First-principles data

At the HSE06 level, ZrKAsS (R3m) shows an E_form of -1.30 eV per atom. At the r2SCAN+rVV10 level, MnMg₃Se₄ (P4̄m2) shows an E_form of -1.31 eV per atom. At the r2SCAN level, NiAs2O6 (P-31m) shows an E_form of -1.31 eV per atom. In experiments on Fe2O3(H2O) (phase not stated), the formation enthalpy is -1118.8 kJ/mol (298 K). According to r2SCAN, FeO₂H (P1) has an E_form of -1.38 eV per atom. According to r2SCAN, Rb₂PH₂ (Cm) has an E_form of -0.35 eV per atom. At the r2SCAN+U level, OsVF6 (P-1) shows an E_form of -2.34 eV per atom. According to r2SCAN+rVV10, VLiCs₂F₆ (I4/mmm) has an E_form of -3.23 eV per atom. At the HSE06 level, Li2GeO3 (Cmc21) shows an E_form of -2.04 eV per atom. At the r2SCAN level, double perovskite PtMgLa₂O₆ shows an E_form of -2.75 eV per atom. At the r2SCAN+rVV10 level, Ac5SbSe4 (P63/mmc) shows an E_form of -2.00 eV per atom. At the PBE level, LiBe2BS4 (Pmn21) shows an E_form of -0.92 eV per atom. According to r2SCAN+U, CsCo2F7 (P2/c) has an E_form of -2.36 eV per atom. At the r2SCAN+U+rVV10 level, Fe₂OBr₄ (C2/m) shows an E_form of -0.72 eV per atom. At the r2SCAN+rVV10 level, PdU₂Sb₄ (P4̄m2) shows an E_form of -0.60 eV per atom. According to PBE, H₃B₇O₉ (R3) has an E_form of -1.85 eV per atom. At the r2SCAN level, Co₃Tl₂Se₄ (Ibam) shows an E_form of -0.34 eV per atom. According to r2SCAN+U, MoNa₃F₆ (Fm3̄m) has an E_form of -2.83 eV per atom. According to r2SCAN, Sr4Pt5Sn3 (Amm2) has an E_form of -0.82 eV per atom. At the HSEsol level, PtRb₂Cl₅ (P4/mmm) shows an E_form of -1.42 eV per atom. At the r2SCAN level, Li₃B₅O₉ (C2) shows an E_form of -2.49 eV per atom. According to r2SCAN, CsRhHgAs (P4/nmm) has an E_form of -0.52 eV per atom. According to r2SCAN, cubic perovskite BaNbO3 (Pm-3m) has an E_form of -3.12 eV per atom. At the r2SCAN level, BiIn₅AuAg₂ (Ima2) shows an E_form of -0.07 eV per atom. According to r2SCAN+U, Fe₂RbF₇ (Ima2) has an E_form of -2.75 eV per atom. At the r2SCAN level, GdCo4ZnSi3 (P4/mmm) shows an E_form of -0.50 eV per atom. Experimentally, Mg(OH)2 (P-3m1) has a formation enthalpy of -924.3 kJ/mol (at 298 K). According to r2SCAN+rVV10, Mg(OH)2 (Fdd2) has an E_form of -1.87 eV per atom. According to r2SCAN, Re₂MgSr₄O₁₂ (R3̄m) has an E_form of -2.66 eV per atom. According to r2SCANh, HgTlCl₃ (Pnma) has an E_form of -0.99 eV per atom. At the HSE06 level, ordered Na₀.₈Li₂.₂NbO₄ (Pmn2₁) shows an E_form of -2.43 eV per atom. Measurements on VB2 (P6/mmm) find a formation enthalpy of -203.8 kJ/mol, or -0.7041 eV/atom (298.15 K). At the PBE level, VB₂ (P6₃/mmc) shows an E_form of -0.65 eV per atom. According to r2SCAN+U, CrAuO₂ (R3̄m) has an E_form of -1.58 eV per atom. At the r2SCAN level, Nb2Pb15Se3 (P-6m2) shows an E_form of -0.25 eV per atom.